At the PET-MAD-S 1.6 (machine-learned potential) level, Pb3Ge2Sn (space group I-4m2) shows a mean atomic volume of 33.9 Å³/atom. At the PBEsol level, monoclinic CrHfZr4N6 (space group C2/m) shows a bulk modulus B of 165 GPa. According to HSE06, KAsS3 (space group Immm) has a theoretical electronic band gap of 2.44 eV. According to PET-OMAD-S+D3(BJ) (machine-learned potential), tetragonal OCl2 (space group I41/amd) (at 2 gigapascals) has a mean atomic volume of 17.4 Å³/atom. According to DD-r2SCANH, trigonal ordered Mg0.5Cd0.5S (space group P3m1) (using the MgZnS2 cell parameters) has a theoretical electronic band gap of 4.21 eV. According to MS2, tetragonal RhZrHf4 (space group P4/mmm) ([001] axis strained uniaxially by -0.5%) has a density of states N(E) averaged over approximately E_F ± 0.2 eV of 1.015 states/eV per atom. At the MACE-MPA-0 (machine-learned potential) level, CsTiI3 (space group P63/mmc) (+2% biaxial strain in the (10-10) plane, other dimensions held) shows an E_strained − E_unstrained of 3.241 meV/atom and a mean in-plane stress (negative in compression) of 0.575 GPa. At the PET-OMat-S (machine-learned potential) level, MnPt10 (space group C2/m) shows a bulk modulus B of 212 GPa. At the HSEsol level, orthorhombic Al4Cu2Ru (space group Cmmm) shows a bulk modulus B of 145 GPa. At the HSE06 level, orthorhombic Cr2AlTiN4 (space group Pmm2) (at 4.5 gigapascals) shows a max. atomic spin moment m_s of 2.712 μB. At the PBEsol level, rhombohedral Zn2Pb3Te5 (space group R-3m) shows a mean atomic volume of 28.8 Å³/atom. According to LDA (VWN), wolframite-type TaGaO4 has a theoretical electronic band gap of 3.41 eV. In experiments on TaGaO4 (P2/c), the band gap is 4.61 eV (powder, diffuse reflectance). According to HSE06, tetragonal VInO4 (space group I41/a) (under +3% shear between [100] and [001]) has an avg. NN distance r_NN of 1.797 angstrom, a d_min(V–first shell) of 1.711 angstrom and a largest V–ligand distance in the first coordination shell of 1.725 angstrom. According to r2SCAN, monoclinic AlWO4 (space group C2/m) (+1% (100) biaxial strain) (remark: doubtful) has a conduction-band effective mass of 3.79 mₑ. According to HSE06, Mo2WPt6Cu3 (space group Cmmm) (+2% biaxial strain in the (001) plane) has a density of states N(E) averaged over approximately E_F ± 0.4 eV of 0.379 states/eV per atom. According to PBEsol, monoclinic Fe4ZrSrGe4 (space group C2/m) (FM) has a mean atomic volume of 16.1 Å³/atom. According to PBEsol, orthorhombic ordered Sc3Al0.5Ga0.5O (space group Fmmm) has a mean atomic volume of 16.5 Å³/atom. According to OFR2, trigonal PtIrBaO6 (space group P312) (-0.5% (0001) biaxial strain) has a mean atomic volume of 15.1 Å³/atom. According to PET-OMat-S (machine-learned potential), cubic FePb2AsO6 (space group Fm-3m) (remark: not the ground state) has a v_L (polycrystal) of 5.432 km s⁻¹, a polycrystalline shear wave velocity of 2.924 km s⁻¹ and a Debye temperature from elastic wave velocities of 422.8 K. According to LDA, rhombohedral Sc2SeTe2 (space group R-3m) has a mean atomic volume of 25.4 Å³/atom. At the MACE-MPA-0+D3(BJ) (machine-learned potential) level, trigonal ordered Sn0.8Ge0.2S0.8Se1.2 (space group P3m1) shows an elastic constant C44 of 8.45 GPa and a polycrystalline Poisson's ratio ν (Hill average) of 0.278. According to LDA, C3H9In (space group P42/n) (at 4.5 GPa) has a mean atomic volume of 7.5 Å³/atom. Experimentally, C3H9In (P42/n) at ambient pressure has a volume of 10.27 Å³/atom (100 K, diffraction). According to PBEsol, ZrTaAu8 (space group Cmmm) has a density of states N(E) averaged over approximately E_F ± 0.2 eV of 0.490 states/eV per atom. At the PET-OMat-S (machine-learned potential) level, tetragonal Cd2Cu4MnMg (space group P4/mmm) shows an elastic constant C44 of 60.33 GPa, a maximum zone-centre vibrational frequency of the computational cell of 241.3 cm⁻¹, a polycrystalline Poisson's ratio ν (Hill average) of 0.358, a v_L (polycrystal) of 3.997 km s⁻¹, a polycrystalline shear wave velocity of 1.877 km s⁻¹ and a Debye temperature from elastic wave velocities of 253.7 K. According to PBEsol, NiB2O4 (space group C2/c) (spins 90° spiral) has a max. atomic spin moment m_s of 1.583 μB and a total energy relative to the ferromagnetically initialised calculation of 0.580 meV per Ni atom. At the AM05 level, Ni7AuIn4 (space group P-6m2) shows a theoretical electronic band gap of 0.00 eV. According to PBEsol, monoclinic AgCuAsO3 (space group Pc) (remark: doubtful) has a directionally averaged hole effective mass (harmonic mean) of 2.979 mₑ. At the PBEsol level, Zr8In4Cd3Ga (space group I4/mmm) (-1% uniaxial strain along [001]) shows a mean atomic volume of 20.6 Å³/atom. At the MACE-MPA-0 (machine-learned potential) level, Co2FeNi6 (space group C2/m) (remark: without LO-TO splitting) shows a highest-frequency Γ mode without LO–TO splitting of 252 cm⁻¹. At the HSE06 level, rhombohedral Al5GaInP7 (space group R3m) (+1% (0001) biaxial strain) shows a lattice parameter a of 3.951 angstrom, a lattice constant c of 66.83 angstrom, a mass density of 2.957 g cm⁻³, an avg. NN distance r_NN of 2.380 angstrom, a d_min(P–first shell) of 2.355 angstrom and a largest P–ligand distance in the first coordination shell of 2.551 angstrom. At the HSE06 level, Pb4CdSnS6 (space group P2/m) shows a theoretical smallest direct gap of 0.376 eV. According to r2SCAN-L, Cu3CS4 (space group I-42m) (+1% uniaxial strain along [001], other dimensions held) (remark: doubtful: the average over energy may be far from the value at the Fermi level itself, and can even change the other way) has a density of states N(E) averaged over approximately E_F ± 0.2 eV of 0.655 states/eV per atom.